Crystal, Space group, Case, Method, Remark, Result, observed
Ti3Mn2Fe, P4/mmm, -, r2SCAN, doubtful, magnetic moment per atom 0.3 Bohr magnetons per atom, -
La2AgAuIn2Ga4, C2, -1.6% biaxial strain in the (001) plane, r2SCAN, -, lowest optical phonon frequency at Γ (imaginary shown as negative) 45.88 1/cm, -
MgHg4STe4, Imm2, -, r2SCAN, -, unit-cell parameter a 4.551 Å; lattice constant b 4.574 Å; unit-cell parameter c 31.52 Å; ρ 6.929 g cm⁻³; nearest-neighbor distance averaged over all atoms 2.741 Å; minimum first-shell coordination distance d_min of Hg 2.655 Å, -
Ti3As4, Pnma, -, PBEsol, without LO-TO splitting, highest optical phonon frequency at Γ 304 1/cm, -
MgNb2Ni3, P4/mmm, +0.8% biaxial strain in the (001) plane, PBEsol+SOC, -, D(E) averaged from about 0.2 eV below to about 0.2 eV above E_F 0.752 states/eV per atom, -
HfZrRu2Sb2, P-4m2, -, HSEsol, -, average volume per atom 20 A^3/atom, -
wurtzite BP, P63mc, -, MS2, -, average volume per atom 12 A^3/atom, BP (F-43m): volume = 11.77 Å³/atom (diffraction)
IrCuZnGa, I-4m2, -, r2SCAN, -, enthalpy of formation -0.3 eV/atom, -
Sn2PbSi, P-6m2, "under uniaxial strain of -3% in the [0001] direction, other dimensions fixed", r²SCAN+SOC, doubtful, D(E) averaged from about 0.2 eV below to about 0.2 eV above E_F 0.135 states/eV per atom, -
R-Nb2O5, C2/m, -, r²SCAN+D3(BJ)-ATM, -, "lowest optical phonon frequency at Γ (imaginary shown as negative) 124.5 1/cm; relative permittivity ε_r (electronic contribution, averaged over directions) 4.735; n_∞ (orientational average) 2.176", "Nb2O5 (B, C2/c): refractive index = 2.64 (at 632.8 nm)"
Pt2AgIn, P4/mmm, -, optB86b-vdW, -, lowest optical phonon frequency at Γ (imaginary shown as negative) 90.29 1/cm, -
V3PtN, Pm-3m, -, rVV10, -, average volume per atom 12 A^3/atom, -
HfPtCuZn, F-43m, on the lattice of TaPtCuZn, PBEsol, -, lowest optical phonon frequency at Γ (imaginary shown as negative) 118.3 1/cm, -
Hg2SnSiAs4, I-4, (001)-plane biaxial strain: +1%, PBEsol, -, lowest optical phonon frequency at Γ (imaginary shown as negative) 23.27 1/cm, -
ZrAuCd2, P4/mmm, -, r2SCAN, -, enthalpy of formation -0.2 eV/atom, -
Sc2Zr3Zn2, R3m, -, PET-MAD-S 1.6 (machine-learned potential), -, bulk modulus B_0 73 GPa, -